- NiPtPdSi₃ [R3m]: PET-OMat-S (machine-learned potential) (remark: without LO-TO splitting) highest-frequency Γ mode without LO–TO splitting 372 cm-1
- AlSBr [P3m1]: r²SCAN+D3(BJ) volume 22 Å³/atom
- SnInSb [P6₃mc], +1.2% uniaxial strain parallel to [0001]: PBEsol volume 29 Å³/atom
- aluminum niobate [F4̄3m]: r²SCAN+D3(BJ)-ATM calculated E_g (direct) 5.684 eV
- Ag₂KFrTe₂ [P3̄m1]: r²SCAN+SOC volume 35 Å³/atom
- Al₅Ru₃ [Amm2]: r²SCAN+SOC near-Fermi-level density of states (DOS, window half-width ≈ 0.2 eV) 0.674 states/eV per atom
- MgPbCdCuTe4 [P2/m]: PBEsol near-Fermi-level density of states (DOS, window half-width ≈ 0.2 eV) 0.454 states/eV per atom, arithmetic mean of the Voigt and Reuss shear moduli 20.42 GPa, isotropic Young's modulus in the Voigt–Reuss–Hill (VRH) scheme 52.88 GPa, ν_VRH 0.295, isotropic aggregate V_P 3.172 km s⁻¹, transverse acoustic velocity v_T in polycrystalline form 1.712 km s⁻¹
- Cu₃AsS₄ [P4̄3m], +1% uniaxial strain parallel to [110]: r2SCAN density 4.480 g/cm^3, mean nearest-neighbour distance 2.275 Å, shortest bond length from As to its first coordination sphere 2.296 Å, distance from As to its farthest first-shell neighbor 2.306 Å, average transverse strain -0.316 % [expt.: unstrained Cu3AsS4 (enargite, Pmn21): density 4.46 g/cm³ (299 K, X-ray cell volume)]
- AlCsSeS [Ama2], uniaxially strained by +1% along [001], zero transverse strain: r²SCAN50 calculated E_gap 6.3 eV
- TeSeO6 [R-3], 1 + 1 superlattice: PET-MAD-S 1.6 (machine-learned potential) arithmetic mean of the Voigt and Reuss shear moduli 130.8 GPa, isotropic Young's modulus in the Voigt–Reuss–Hill (VRH) scheme 294.9 GPa, highest Γ-point phonon frequency of the simulation cell 805.7 cm-1, ν_VRH 0.127, isotropic aggregate V_P 7.129 km s⁻¹, transverse acoustic velocity v_T in polycrystalline form 4.660 km s⁻¹
- Pt₂SrB₂N [I4/mmm], pressurized to 5 GPa: r2SCAN (remark: without LO-TO splitting) highest-frequency Γ mode without LO–TO splitting 1287 cm-1
- AlY₃Mg₂ [P3̄m1]: LDA (VWN)+SOC near-Fermi-level density of states (DOS, window half-width ≈ 0.2 eV) 1.026 states/eV per atom
- PtK₂S₂ [Immm], (010) biaxial strain, ε = +1%: PET-OMat-S (machine-learned potential) volume 25 Å³/atom [expt.: unstrained PtK2S2 (Immm): volume 23.82 Å³/atom (diffraction)]
- TaTiSb [I4/mmm]: vdW-DF3-opt1 volume 19 Å³/atom
- NiZnAl [Imma]: PBEsol softest optical mode frequency at q = 0 (negative if unstable) 21.62 cm-1
- In₃PdCu₂Y₃ [P6̄2m]: HSE06 (remark: doubtful) alloy formation enthalpy from the P6̄2m parent compounds YCuIn and YPdIn 15.87 meV/atom
- Ge₂N₂O [Cmc2₁], -1% uniaxial strain parallel to [010]: PET-MAD-S 1.6 (machine-learned potential) volume 14 Å³/atom [expt.: unstrained Ge2N2O (Cmc21): volume 13.68 Å³/atom (diffraction)]
- CdK₄As₂ [R3̄m], pressurized to 4 GPa: PBEsol conduction-band effective mass 0.25 m_e
- Au3As [Pm-3m]: HSE06 calculated E_g (direct) 1.243 eV
- AgLaBaO₄ [I4mm]: PBEsol+D3(BJ) near-Fermi-level density of states (DOS, window half-width ≈ 0.2 eV) 0.261 states/eV per atom
- PbHg4Se2Te3 [R3m]: GAM volume 39 Å³/atom
- Mg₆TeS₅ [Cm]: HSE06+D3(BJ) softest optical mode frequency at q = 0 (negative if unstable) 88.79 cm-1
- BiCu₂LaO₂Se₂ [P4mm], (100) biaxial strain, ε = +1%: MACE-MPA-0 (machine-learned potential) strain energy 1.365 meV/atom, average in-plane normal stress (+ tensile, − compressive) 1.188 GPa
- tetragonal germanium dioxide, +0.8% uniaxial strain parallel to [001]: HSE06 calculated E_gap 3.6 eV [expt.: unstrained GeO2 (rutile, P42/mnm): band gap 4.68 eV]
- Bi3SbSe2Te4 [R3m], +0.75% uniaxial strain along [1-100]: rVV10 (remark: without LO-TO splitting) highest-frequency Γ mode without LO–TO splitting 158 cm-1
- Rh₃P₃I₅F [P31m]: LDA softest optical mode frequency at q = 0 (negative if unstable) 39.93 cm-1
- SnHgAg₂Se₄ [I4̄2m]: PET-MAD-S 1.6 (machine-learned potential) C44 15.77 GPa, highest Γ-point phonon frequency of the simulation cell 214.9 cm-1, ν_VRH 0.399, isotropic aggregate V_P 3.107 km s⁻¹, transverse acoustic velocity v_T in polycrystalline form 1.276 km s⁻¹, Debye temperature from elastic constants 141.2 K
- SrCuPtSn2 [I-4m2]: r2SCAN volume 23 Å³/atom
- magnesium sulfide [P4₂/mnm], (110) biaxial strain, ε = +1%: HSE06+BSE real part of the complex refractive index at 589 nm with excitonic effects 2.239 [expt.: unstrained MgS (B1, Fm-3m): refractive index 2.271 (at 589 nm)]
- Ga₄BP₄Sb [R3m], pressurized to 6 GPa: r²SCAN+SOC near-Fermi-level density of states (DOS, window half-width ≈ 0.2 eV) 0.108 states/eV per atom
- PtKO₆I [P312], (112̄0) biaxial strain, ε = +0.75%: r²SCAN0 calculated E_g (direct) 4.899 eV
- LiNa₂Se₃ [Cm]: r²SCAN+D3(BJ)-ATM conduction-band effective mass 0.54 m_e